Simulation summary

Sn3S4Se2 (space group No. 12)
functional: r²SCAN+D3(BJ)
volume: 24 Å³/atom

CsS3 (space group No. 2)
functional: r²SCAN
volume: 32 Å³/atom
experiment: volume = 30.64 Å³/atom (diffraction)

Na2FrSbS4 (space group No. 121)
functional: r²SCAN
volume: 31 Å³/atom

Lu2CCl2 (space group C2/m)
functional: r²SCAN+D3(BJ)
volume: 20 Å³/atom